Lattice constant c, by material and method

Nd2Fe12P7 (P-6). Calculations give 3.686 Å with PBE. Experiment gives 3.705 Å (diffraction).

LaRuSi (P4/nmm). Calculations give 7.183 Å with r²SCAN, 7.154 Å with PBE and 7.029 Å with PBEsol. Measurements give 7.078 Å (diffraction).

Mo2Ni3Si (P63/mmc). Calculations give 7.529 Å with PBE. Measurements give 7.578 Å.

beta-quartz SiO2. Calculations give 5.566 Å with PBEsol, 5.512 Å with LDA, 5.544 Å with r²SCAN and 5.588 Å with PBE. Measurements give 5.446 Å (β-quartz).

GdCoIn5 (P4/mmm). Calculations give 7.408 Å with PBEsol. Measurements give 7.468 Å (single crystal, X-ray diffraction) and 7.469 Å (X-ray diffraction).

MgNi3B2 (P6422). Calculations give 8.739 Å with PBE. Experiment gives 8.788 Å (powder X-ray diffraction) and 8.787 Å (X-ray diffraction).

rhodochrosite (MnCO3) (R-3c). Calculations give 15.8 Å with PBE, 14.97 Å with LDA, 15.38 Å with PBEsol, 15.75 Å with HSE06, 15.51 Å with r²SCAN, 15.73 Å with PBE0, 15.63 Å with r2SCAN+U and 15.88 Å with PBE+U. In the lab it is 15.66 Å (rhodochrosite, synthetic), 15.635 Å (calcite-type, crystal structure refinement from earlier work), 15.69 Å (calcite structure, powder, 300 K, energy-dispersive XRD) and 15.635 Å (rhodochrosite, single crystal, X-ray diffraction).

19H-SiC. Calculations give 48.1 Å with PBE, 47.87 Å with PBEsol and 47.84 Å with r²SCAN. Experiment gives 47.75 Å (α, 19-layer).